Crystal; Symmetry; System; Method; Remark; Ionization potential [eV]; measured
TiSiO4; P21; (001) surface, 4.8 Å film; AM05; -; 6.20; -
Cs2SiF6; Fm-3m; (110) slab, thickness t = 12.5 Å; MS2; -; 8.02; -
orthorhombic tridymite (SiO2); C2221; (110) slab, thickness t = 8.8 Å; PBE; -; 7.16; SiO2 (amorphous): ionisation energy = 9.4 eV
anti-CdCl2-type Cs2O; R-3m; (11-20) slab, thickness t = 6.2 Å; r2SCAN; -; 2.31; -
KI; -; (001) thin film, ca. 11 Å thick, outermost potassium exchanged for sodium; PBEsol; -; 6.13; -
Sc2AlN3; Immm; (001) slab, thickness t = 9.2 Å; LDA; -; 3.63; -
CdI2-type SnSe2; -; 2D form, 2L; r2SCAN; -; 6.26; -
Bi3Sb2AsSe3Te6; -; 2D form; rVV10; doubtful; 5.61; -
GaAl5N6; P31m; (10-10) surface, 9.4 Å film; HSE06@PBE; -; 6.76; -
BP; P63/mmc; sheet, 3 layers; LDA; -; 5.34; -
1T-HfS2; -; 2D form, 3L; PBE; -; 6.54; -
Ge3Bi3SbAs2Se12; -; 2D form; r2SCAN; doubtful; 4.94; -
pyrite-type CdS2; Pa-3; (001) surface, 12.6 Å film; HSE06@PBE; -; 5.56; -
CdTeMoO6; P-421m; sheet, 1 layer; PBE+D3(BJ); -; 8.07; -
Bi2O3; P-421c; (001) slab, thickness t = 8.3 Å; r2SCAN+rVV10; -; 6.51; -
Mg3Zn2O5; Immm; (010) slab, thickness t = 4.3 Å; PBE; -; 5.21; -
BiSbS2Te; -; 2D form; r2SCAN; -; 6.23; -
TiPtSi; F-43m; (110) slab, thickness t = 10.4 Å; optB88-vdW; -; 4.06; -
3R-WS2; -; 2D form, 3L; PBE; doubtful; 5.23; WS2 (R3m): ionisation energy = 5.74 eV (film, 1 layer)
alpha-quartz GeO2; P3221; (0001) slab, thickness t = 7.6 Å; PBE0@PBE; -; 10.02; -
Sn2Pt2S7Se; Cm; 2D form, 1L nanosheet; r2SCAN+D3(BJ); doubtful; 6.61; -
Sc4InN5; I4/mmm; (110) slab, thickness t = 6.8 Å; PBE; -; 3.83; -
Ta2O5; Cmmm; (010) slab, thickness t = 19.5 Å; PBEsol; -; 5.65; -
SnCSi6; R3m; (11-20) slab, thickness t = 3.7 Å; PBEsol+SOC; -; 4.74; -